DFT results

compound; space group; system; method; remark; result; measured
Nb2C; P-3m1, No. 164; -; DFT-PBEsol; -; bulk modulus K 234 GPa; -
rock-salt BaSe; Fm-3m; at 2 GPa; DFT-PBEsol; -; "direction-averaged lattice contribution to the thermal conductivity at 300 K 10.82 W/m·K; average κ_L at 300 K (isotopically pure) 11.10 W/m·K"; -
merenskyite (PdTe2); -; -; DFT-PBEsol; -; "DOS within ~0.2 eV of E_F 0.479 states/eV per atom; average electron speed at the Fermi level 6.661 10⁵ m/s; direction-averaged Drude plasma frequency 5.695 eV; in-plane Drude plasma frequency 5.853 eV; ħω_p,c 5.364 eV; directionally averaged resistivity–mean free path product 12.84 10⁻¹⁶ Ω m²"; plasma energy 4.5 eV (in the basal plane, 10 K, infrared reflectivity), plasma energy 4.5 eV (roughly, in the basal plane, at a low temperature, from the optical conductivity's spectral weight, on a single crystal)
RuCu2; I4/mmm, No. 139; -; PW91; doubtful: it includes the strain energy of another functional's geometry; formation energy from the elements 0.2 eV per atom; -
graphite (C); P63/mmc; +1.2% biaxial strain in the (0001) plane; rev-vdW-DF2; -; "a-axis length 2.495 Å; unit cell dimension c 6.616 Å; calculated density 2.237 g cm⁻³; nearest-neighbor distance averaged over all atoms 1.440 Å; shortest C nearest-neighbour distance 1.440 Å; d_max from C to its first coordination shell 1.440 Å"; "unstrained C (graphite, P63/mmc): a = 2.461, c = 6.708 Å (288 K, natural specimen, X-ray diffraction); unstrained C (hexagonal diamond (lonsdaleite, 2H), P63/mmc): density 3.52 g/cm³ (theoretical density from lattice constants)"
TiTaC2; P4/mmm, No. 123; -; MACE-MPA-0 (machine-learned potential); -; "stiffness matrix element C44 200.8 GPa; ν_VRH 0.217; polycrystalline longitudinal elastic wave velocity v_l 7.952 km s⁻¹; polycrystalline transverse sound velocity 4.781 km s⁻¹; Debye temperature from elastic constants 715.1 K"; -
Ag2HgI4; P-42m, No. 111; -; DFT-r2SCAN; -; V/N 38 A^3/atom; volume 36.41 Å³/atom (diffraction)
Ge2SiC; P-4m2, No. 115; -3% uniaxial strain along [001], other dimensions held; GFN1-xTB (tight binding); -; "DOS within ~0.2 eV of E_F 0.087 states/eV per atom; E_strain 8.261 meV/atom; σ_uniaxial (tensile > 0) -5.003 GPa"; -
IrRhAl2; P4/mmm, No. 123; 1 + 1 superlattice; DFT-r2SCAN; -; "DOS within ~0.4 eV of E_F 0.250 states/eV per atom; G_VRH 113.1 GPa; Hill Young's modulus E_H 291.9 GPa; direction-averaged Drude plasma frequency 4.503 eV; in-plane Drude plasma frequency 4.530 eV; ħω_p,c 4.448 eV"; -
cubic BN; -; +3% uniaxial strain along [110]; DFT-PBEsol; -; "E_strain 13.78 meV/atom; σ_uniaxial (tensile > 0) 24.58 GPa"; -
TaWSi; P3m1; -; DFT-r2SCAN; -; "ρ_0λ within the basal plane 11.20 10⁻¹⁶ Ω m²; product of resistivity and electron mean free path along the c direction 9.405 10⁻¹⁶ Ω m²"; -
Ti4CN3; Pm-3m; -; DFT (LDA); -; "DOS within ~0.4 eV of E_F 0.343 states/eV per atom; mixing enthalpy with respect to Fm-3m TiC and Fm-3m TiN -27.50 meV/atom"; -
CuAu-ordered GaAlN2; -; -1% biaxial strain in the (001) plane; GW (G₀W₀@PBE); -; calculated E_g (direct) 4.378 eV; -
BeCdSSe; P3m1; -2.25% biaxial strain in the (0001) plane, other dimensions held; DFT-PBEsol; -; calculated band gap E_g 0.8 eV; -
GaAl3N4; P-4m2, No. 115; -; DFT-PBEsol; -; frequency of the lowest Γ-point optical mode (negative values denote imaginary frequencies) 182.8 1/cm; -
Cd2ZnSe3; I-4m2; -; DFT-PBEsol; -; "a-axis length 4.183 Å; unit cell dimension c 17.96 Å; calculated density 5.572 g cm⁻³; nearest-neighbor distance averaged over all atoms 2.547 Å"; -